Computed values

AgNCO (P2_1/m, #11), indium dopant on a silver site, site fraction 1/8; optB88-vdW; calculated widest gap near the Fermi level: 2.716 eV; calculated gap between filled and empty levels: 2.716 eV
powellite (calcium molybdate), lutetium dopant on a calcium site, site fraction 1/8; r2SCAN; calculated widest gap near the Fermi level: 3.408 eV; calculated gap between filled and empty levels: 0.000 eV [observed: undoped CaMoO4 (tetragonal scheelite, I41/a): band gap 4.5 eV (single crystal, optical absorption)]
magnesium cadmium zinc selenide MgCd6ZnSe8 (I-4m2, #119); r2SCAN+rVV10; calculated widest gap near the Fermi level: 1.286 eV; calculated gap between filled and empty levels: 1.286 eV
Cd4Zn4SeO7 (R3m), far pair; PBE0; calculated widest gap near the Fermi level: 1.168 eV; calculated gap between filled and empty levels: 1.168 eV